Calculated properties

When the neutral Pt vacancy (VPt) in Pt2AuCu9 (space group P4/mmm) (48-atom cell, from the pure elements) is calculated with r²SCAN, the formation energy E_f is 2.11 eV.

When a (001) film of Y2O3 (about 13 Å thick, with Gd for the outermost Y) is calculated with HISS, the E_vac − E_VBM is 4.85 eV.

When ordered MgS0.5Se0.5 (space group I-42d) is calculated with M06-SX, the theoretical maximum gap around the Fermi energy is 4.250 eV and the theoretical electronic gap between occupied and empty levels is 4.250 eV.

When a neutral Ge vacancy (next to 1 S and 5 Te) in Ge6SSeTe4 (space group P1) (24-atom cell, from the pure elements) is calculated with SCAN+rVV10 (remark: doubtful: it includes the strain energy of another functional's geometry), the formation energy E_f is 0.70 eV.

When Hf4ZrC2N3 (100) (space group C2/m) (9.3 Å film) is calculated with r2SCAN+rVV10+SOC, the electron work function is 3.89 eV.

We ran PBEsol on Ca2Rh2In7Sn (space group Cm) (far pair) and found that its electronic density of states near the Fermi level (within about 0.4 eV) is 0.287 states/eV per atom.

When the neutral Fe vacancy (VFe) in Nb2CrFe3 (space group R-3m) (24-atom cell) is calculated with PBEsol, the electronic density of states near the Fermi level (within about 0.4 eV) is 1.278 states/eV per atom, the spin polarization ratio near the Fermi energy is -3.73 %, the total spin magnetic moment of the cell is 2.842 μB and the maximum site-projected spin moment is 0.781 μB.

When ScTiTaO6 (100) (space group P42nm) (4.7 Å film) is calculated with r²SCAN, the E_vac − E_VBM is 8.20 eV.

We ran HSE06 on Si substituting for Cu in stannite Cu2HgSnSe4 (space group I-42m) (1 in 8) (remark: doubtful: it includes the strain energy of another functional's geometry) and found that its substitution energy E_sub is 2.93 eV.

We ran BLYP+D3 on Cd3S2Se (space group Cc) (remark: doubtful: it includes the strain energy of another functional's geometry) and found that its enthalpy of formation is -0.83 eV per atom.

We ran r²SCAN on a Si atom occupying a Se lattice site (SiSe) in rock-salt MgSe (space group Fm-3m) (1 in 27) and found that its total spin magnetic moment of the cell is 2 μB.

We ran WC on Sc5Bi (010) (space group Cmmm) (20.9 Å film) (remark: doubtful: it includes the strain energy of another functional's geometry) and found that its specific surface energy is 1.64 J/m2.

We ran r2SCAN+D3(BJ) on the neutral Na vacancy (VNa) (site 2 of 2) in Na3InCl6 (space group P-31c) (40-atom cell) and found that its total spin magnetic moment of the cell is 1 μB and its maximum site-projected spin moment is 0.083 μB.

When MoRh2 (001) (space group Pnma) (12.3 Å film) is calculated with BEEF-vdW, the electronic density of states near the Fermi level (within about 0.2 eV) is 0.785 states/eV per atom.

We ran HSE06 on Ga2SiSe (space group I-42d) and found that its theoretical lowest direct bandgap is 1.776 eV.

When the neutral Ga vacancy (VGa) (site 2 of 2) in In5Ga2As7 (space group P1) (28-atom cell, from the pure elements) is calculated with HSE06 (remark: doubtful: it includes the strain energy of another functional's geometry), the formation energy E_f is 4.20 eV.

We ran r²SCAN on a Co atom occupying a Ga lattice site (CoGa) in spinel ZnGa2O4 (1 in 8) and found that its lattice constant a is 8.295 Å, its average nearest-neighbor distance at the 6-coordinate dopant site is 1.934 Å and its change in cell volume per atom is -1.176 %.

We ran MS0 on a (100)-oriented slab of CrP2 (about 7 Å thick) and found that its theoretical bandgap is 0.00 eV.

When a neutral F interstitial (F_i) in Ti2CF2 MXene (35-atom cell) is calculated with r²SCAN, the electronic density of states near the Fermi level (within about 0.4 eV) is 0.308 states/eV per atom.

As measured, MgO2 (Pa-3) has an optical gap of 4.41 eV (nanostructure, UV-Vis absorption). We ran LDA on MgO2 (space group Pa-3) and found that its theoretical maximum gap around the Fermi energy is 3.764 eV and its theoretical electronic gap between occupied and empty levels is 3.764 eV.

When a 2D slab of MgPb2I6 (space group C2/m) (1 layer) is calculated with vdW-DF-C09, the EA is 3.56 eV.

When Al3GaC3 (space group Pm) is calculated with HLE16, the strong-absorption onset (α = 10 μm⁻¹) is 3.556 eV, the reflectivity at 589 nm is 24.83 %, the 589 nm refractive index is 2.986, the k at 589 nm is 0.005, the 193 nm refractive index is 2.386 and the k at 193 nm is 2.030.

We ran r²SCAN on Ag10FeCu5 (space group I4mm) (far pair) and found that its electronic density of states near the Fermi level (within about 0.4 eV) is 0.381 states/eV per atom, its spin polarization ratio near the Fermi energy is -27.01 %, its total spin magnetic moment of the cell is 6.329 μB and its maximum site-projected spin moment is 3.187 μB.

In the lab, Al2Se3 (phase not stated) shows a formation enthalpy of -135 kcal/mol (298 K). When Al2Se3 (space group Cmc21) is calculated with r2SCAN+D3(BJ), the enthalpy of formation is -0.98 eV per atom.